{"compound": "trigonal Sn4CuAuPd2", "space_group": "P312", "method": "MACE-MPA-0 (machine-learned potential)", "enthalpy of formation [eV/atom]": -0.31}
{"compound": "orthorhombic Mg2Sr2SiGe", "space_group": "Pmc2_1", "method": "B3LYP", "calculated lowest direct bandgap [eV]": 0.928, "median optical transition energy [eV]": 3.192}
{"compound": "rhombohedral Cd3MgTeSe3", "space_group": "R3m", "method": "LDA", "calculated bandgap [eV]": 0.82}
{"compound": "monoclinic Ag2Ni4Mg5Li7", "space_group": "Cm", "system": "+0.5% biaxial strain in the (001) plane", "method": "HSEsol", "calculated bandgap [eV]": 0.00}
{"compound": "orthorhombic TiCuIn2S4", "space_group": "Amm2", "method": "MACE-MPA-0 (machine-learned potential)", "enthalpy of formation [eV/atom]": -0.57}
{"compound": "Ba2Cu6In", "space_group": "P-3m1", "method": "r2SCAN", "mean density of states in a window of roughly ±0.2 eV centred on E_F [states/eV per atom]": 0.482}
{"compound": "tetragonal ReV4", "space_group": "I4/m", "method": "PBEsol", "enthalpy of formation [eV/atom]": -0.21}
{"compound": "anticotunnite Mg2Ge", "system": "+0.8% biaxial strain in the (001) plane", "method": "r2SCAN", "longest Ge bond length in the first coordination shell [Å]": 3.111, "out-of-plane strain normal to (001) [%]": -0.337}
{"compound": "rhombohedral ordered Ga0.25Al0.75N", "space_group": "R3m", "method": "vdW-DF", "calculated lowest direct bandgap [eV]": 3.080, "experiment": "Ga0.25Al0.75N (alloy, wurtzite, P63mc): band gap = 5.25 eV (film, 300 K, deep-UV photoluminescence)"}
{"compound": "rhombohedral Zn5Hg2Se2Te5", "space_group": "R3m", "method": "PBEsol", "enthalpy of formation [eV/atom]": -0.35}
{"compound": "hexagonal TlY2RbSe4", "space_group": "P-6m2", "system": "+2% biaxial strain in the (11-20) plane, other dimensions held", "method": "r2SCAN", "hole conductivity effective mass (directional harmonic mean) [m0]": 0.719, "total energy per atom referenced to zero strain [meV per atom]": 6.753, "average in-plane stress (tensile positive) [GPa]": 1.775}
{"compound": "monoclinic Pt2SnTiS8", "space_group": "C2/m", "method": "PBEsol", "enthalpy of formation [eV/atom]": -0.60}
{"compound": "cubic UMgBa2O6", "space_group": "Fm-3m", "method": "r²SCAN+SOC", "volume per atom [Å³ per atom]": 14.7}
{"compound": "tetragonal In6CoLa", "space_group": "P4/mmm", "method": "PET-OMat-S (machine-learned potential)", "isotropic shear modulus μ (Hill approximation) [GPa]": 28.66, "VRH-averaged elastic modulus E [GPa]": 74.41, "single-crystal elastic constant C11 [GPa]": 94.15, "single-crystal elastic constant C12 [GPa]": 41.38, "single-crystal elastic constant C13 [GPa]": 43.61, "single-crystal elastic constant C33 [GPa]": 108.6}
{"compound": "hexagonal InSe", "space_group": "P6_3mc", "method": "RS-DDH", "calculated lowest direct bandgap [eV]": 1.163, "experiment": "InSe (rhombohedral, R3m): smallest direct gap = 1.35 eV"}
{"compound": "monoclinic NiRu2FeLa2", "space_group": "C2/m", "method": "MACE-MPA-0 (machine-learned potential)", "enthalpy of formation [eV/atom]": -0.17}
{"compound": "orthorhombic In2Cu3", "space_group": "Fddd", "method": "r2SCAN", "volume per atom [Å³ per atom]": 16.5}
{"compound": "tetragonal InTi3", "space_group": "P4/mmm", "method": "HISS", "volume per atom [Å³ per atom]": 17.9}
{"compound": "orthorhombic NbScLu2O7", "space_group": "Cmcm", "method": "optPBE-vdW", "calculated lowest direct bandgap [eV]": 2.872}
{"compound": "tetragonal Hg3NiTi8", "space_group": "P4/mmm", "method": "r2SCAN", "crystal density [g/cc]": 8.396, "⟨d_NN⟩ [Å]": 2.798, "unit-cell parameter a [Å]": 2.934, "lattice parameter c [Å]": 23.98, "mean bond length between the Hg site and its 12 nearest neighbours [Å]": 2.991}
{"compound": "tetragonal MoTa8", "space_group": "I4/mmm", "method": "EAM (force field)", "isotropic shear modulus μ (Hill approximation) [GPa]": 71.01, "VRH-averaged elastic modulus E [GPa]": 190.3, "single-crystal elastic constant C11 [GPa]": 269.4, "single-crystal elastic constant C12 [GPa]": 162.6, "single-crystal elastic constant C13 [GPa]": 163.0, "single-crystal elastic constant C33 [GPa]": 263.9}
{"compound": "trigonal VWTa2Te8", "space_group": "P3m1", "method": "r²SCAN+rVV10", "unit-cell parameter a [Å]": 3.637, "lattice parameter c [Å]": 28.16, "crystal density [g/cc]": 8.329, "⟨d_NN⟩ [Å]": 2.759, "shortest V–X distance (X in the first shell) [Å]": 2.718, "longest V bond length in the first coordination shell [Å]": 2.718}
{"compound": "AgPtCuAl5", "space_group": "P4mm", "method": "SCAN", "mean density of states in a window of roughly ±0.2 eV centred on E_F [states/eV per atom]": 0.282}
{"compound": "trigonal MoY2Sr3O9", "space_group": "P-3m1", "system": "on the lattice of Ba3Y2MoO9", "method": "revTPSS", "hole conductivity effective mass (directional harmonic mean) [m0]": 1.339}